Within r2SCAN, rhombohedral Ga4AlIn3O12 (R3) (remark: doubtful: it includes the strain energy of another functional's geometry) is found to have an enthalpy of formation of -2.12 eV/atom.
Bi3SbSeTe5 (Cm) was studied in SevenNet-0 (machine-learned potential) (remark: doubtful: it includes the strain energy of another functional's geometry), where its enthalpy of formation equals -0.26 eV/atom.
trigonal In3PAsSb (P3m1) was studied in PBE, where its enthalpy of formation equals -0.16 eV/atom.
CaMgSi (Pnma) was studied in PET-OMAD-S (machine-learned potential), where its enthalpy of formation equals -0.47 eV/atom.
rhombohedral Sc2In2AlGa3O12 (R3) was studied in PBE, where its enthalpy of formation equals -2.27 eV/atom.
Within optB88-vdW, orthorhombic AgCuIn4 (Cmme) (remark: doubtful: it includes the strain energy of another functional's geometry) is found to have an enthalpy of formation of 0.04 eV/atom.
Within PBE, rhombohedral Pd4SeS7 (R3) is found to have an enthalpy of formation of -0.20 eV/atom.
Within SevenNet-l3i5 (machine-learned potential), Tl2VCS (P-6m2) is found to have an enthalpy of formation of 0.20 eV/atom.
monoclinic RuCo2 (C2/m) was studied in SevenNet-l3i5 (machine-learned potential), where its enthalpy of formation equals 0.07 eV/atom.
Within r2SCAN, triclinic SnGe2SiO8 (P-1) is found to have an enthalpy of formation of -2.03 eV/atom.
Within PET-OMat-S (machine-learned potential), orthorhombic TiWGe2Si2 (F222) is found to have an enthalpy of formation of -0.27 eV/atom.
monoclinic Ga2Al3P2As3 (Cm) was studied in r2SCAN+D3(BJ) (remark: doubtful: it includes the strain energy of another functional's geometry), where its enthalpy of formation equals -0.57 eV/atom.
B20 nickel monosilicide (P213) was studied in LDA (remark: doubtful: it includes the strain energy of another functional's geometry), where its enthalpy of formation equals -0.52 eV/atom. Experiment gives NiSi (Pnma) a formation enthalpy of -86.3 kJ/mol.
orthorhombic Mg3Se2S (Cmc21) was studied in WC (remark: doubtful: it includes the strain energy of another functional's geometry), where its enthalpy of formation equals -1.31 eV/atom.
In3Ga2As5 (Imm2) was studied in SevenNet-l3i5 (machine-learned potential), where its enthalpy of formation equals -0.27 eV/atom.
Within PBEsol, rhombohedral Sc2AlGaO6 (R3) is found to have an enthalpy of formation of -3.06 eV/atom.
monoclinic Sb2STe2 (C2/m) was studied in r2SCAN+D3(BJ), where its enthalpy of formation equals -0.19 eV/atom.
Within PBE+D3(BJ), a sheet of orthorhombic TaRhTe4 (Pmn21) (1-layer-thick film) is found to have an enthalpy of formation of -0.25 eV/atom.
Within PBE, orthorhombic HfZrTiN3 (Imm2) is found to have an enthalpy of formation of -1.72 eV/atom.
Within LDA, monoclinic Si2GeN4 (P21/m) is found to have an enthalpy of formation of -1.10 eV/atom.
Within PBEsol, monoclinic HfTi2Nb3C3N3 (Cm) is found to have an enthalpy of formation of -1.23 eV/atom.
rhombohedral Ti2Co3Al3 (R3m) was studied in PET-OMat-S (machine-learned potential), where its enthalpy of formation equals 0.03 eV/atom.
Within r2SCAN, monoclinic InGaAl2P4 (Pm) is found to have an enthalpy of formation of -0.58 eV/atom.
monoclinic Li2Ag5 (C2/m) was studied in PBE, where its enthalpy of formation equals -0.11 eV/atom.
Within PBEsol, hexagonal ZrMoP (P-62m) is found to have an enthalpy of formation of -1.09 eV/atom.
Within PBEsol, orthorhombic HfSnO4 (Cmmm) (remark: doubtful: it includes the strain energy of another functional's geometry) is found to have an enthalpy of formation of -2.70 eV/atom.
cubic TaAg3 (Pm-3m) was studied in SevenNet-l3i5 (machine-learned potential), where its enthalpy of formation equals 0.54 eV/atom.
Within PBEsol, cubic Al4Sb3As (P-43m) is found to have an enthalpy of formation of -0.17 eV/atom.
Within WC, trigonal titanium dioxide (P3221) is found to have an enthalpy of formation of -3.08 eV/atom. Experiment gives TiO2 (P42/mnm) a formation enthalpy of -943.9 kJ/mol (298 K, CODATA review of thermochemical data).
Within revPBE, monoclinic Ga5Sb2P2As (Pm) (remark: doubtful: it includes the strain energy of another functional's geometry) is found to have an enthalpy of formation of -0.23 eV/atom.
rhombohedral Ga2LuAlO6 (R3) was studied in PBEsol (remark: doubtful), where its enthalpy of formation equals -2.67 eV/atom.
Within PET-OMat-S (machine-learned potential), monoclinic Re2Mo2S5Se3 (Pm) (remark: doubtful: it includes the strain energy of another functional's geometry) is found to have an enthalpy of formation of -0.52 eV/atom.